PdC10N2H10Cl6 (P-1): theory against experiment

Volume: calculated: r²SCAN+rVV10 13.36 Å³/atom | expt.: 13.83 Å³/atom (150 K, diffraction)